PdAu2In intermetallic (P3m1, trigonal) / WC / V/N: 17.8 Å³ per atom
LaO2 (lanthanum oxide) (Fm-3m, cubic) / rSCAN / V/N: 15.6 Å³ per atom
potassium monoxide (R-3m, rhombohedral) / SevenNet-0 (machine-learned potential) / V/N: 29.1 Å³ per atom [experimental value: K2O (Fm-3m): volume = 22.22 Å³/atom (diffraction)]
BaLaNiSbO6 (Cm, monoclinic) / PET-OMat-S (machine-learned potential) / V/N: 13.5 Å³ per atom
Ta4NbSe10 (tantalum niobium selenide) (Cm, monoclinic) / rVV10 / V/N: 22.9 Å³ per atom
In2Br3I3 (P-6, hexagonal), under 3 GPa / rev-vdW-DF2 / V/N: 31.2 Å³ per atom
Ag2AuAl (P4/mmm) / LDA / V/N: 15.7 Å³ per atom
Cr8Ru intermetallic (I4/mmm, tetragonal) / r²SCAN / V/N: 11.6 Å³ per atom
LiVIrAl intermetallic (F-43m, cubic) / SCAN+rVV10 / V/N: 12.9 Å³ per atom
Ba2Mg2AgAu3Zn2 (C2, monoclinic) / GGA-PBEsol / V/N: 23.0 Å³ per atom
Li4CuBr5 (lithium copper bromide) (R3m, rhombohedral), uniaxial strain ∥ [11-20]: +2% / r²SCAN / V/N: 24.4 Å³ per atom
Ca2Rh3Pt intermetallic (R-3m, rhombohedral), under 7.5 GPa / r2SCAN-L / V/N: 17.3 Å³ per atom
VFe3 intermetallic (Pm-3m, cubic) / r²SCAN (remark: doubtful) / V/N: 12.1 Å³ per atom
CsAuZnSe2 (cesium gold zinc selenide) (Cmme, orthorhombic) / HSE / V/N: 30.1 Å³ per atom
Sc3O4At (P4/mmm, tetragonal) / HSE / V/N: 15.6 Å³ per atom
MoRu (P-3m1) / r²SCAN / V/N: 14.7 Å³ per atom
Zr2ZnN (zirconium zinc nitride) (Cmcm, orthorhombic) / r²SCAN / V/N: 15.6 Å³ per atom
NpAl2 intermetallic (Fd-3m, cubic) / MACE-MPA-0 (machine-learned potential) / V/N: 19.2 Å³ per atom
Zr5GaSn2 (I4/mcm) / r²SCAN / V/N: 21.6 Å³ per atom
C6H8S4 (P1, triclinic), under 4 GPa / r2SCAN+D3(BJ) / V/N: 10.6 Å³ per atom
Ca2NbO4 (calcium niobium oxide) (I4/mmm, tetragonal) / MACE-MPA-0 (machine-learned potential) / V/N: 14.0 Å³ per atom
silver tetrathioarsenate (Pmn2_1, orthorhombic), (100) in-plane biaxial strain of +2% / r²SCAN / V/N: 22.9 Å³ per atom [experimental value: unstrained Ag3AsS4 (Pmn21): volume = 22.33 Å³/atom (diffraction)]
sodium lanthanum titanate (P4/mmm, tetragonal), under 7.5 GPa / GGA-PBEsol / V/N: 11.2 Å³ per atom
C4H16Cl6N2Pt (Immm, orthorhombic), uniaxial strain ∥ [100]: -1.6% / r2SCAN+rVV10 / V/N: 13.0 Å³ per atom
TiTaO4 (Pnc2) / SevenNet-0 (machine-learned potential) / V/N: 11.4 Å³ per atom
PdWS2Se2 (P-3m1) / r2SCAN+rVV10 / V/N: 19.8 Å³ per atom
C2ZnN2S2 (C2/m, monoclinic), under 0.5 GPa / PET-OMAD-S+D3(BJ) (machine-learned potential) / V/N: 14.9 Å³ per atom
C14H6Br2O2 (P-1, triclinic), under 6 GPa / r2SCAN+D3(BJ) / V/N: 9.4 Å³ per atom [experimental value: C14H6Br2O2 (P-1) at ambient pressure: volume = 11.91 Å³/atom (100 K, diffraction)]
Sc2Se2Te (R3m, rhombohedral) / optPBE-vdW / V/N: 26.7 Å³ per atom
Ca2MnS3 (calcium manganese sulfide) (C2/m, monoclinic) / GGA-PBEsol / V/N: 20.2 Å³ per atom
GdSH (P4/nmm, tetragonal), under 2 GPa / GGA-PBEsol / V/N: 14.9 Å³ per atom
Sr6Ca6SnSi5 (P-6), +1.5% biaxial strain in the (0001) plane / GGA-PBEsol / V/N: 30.7 Å³ per atom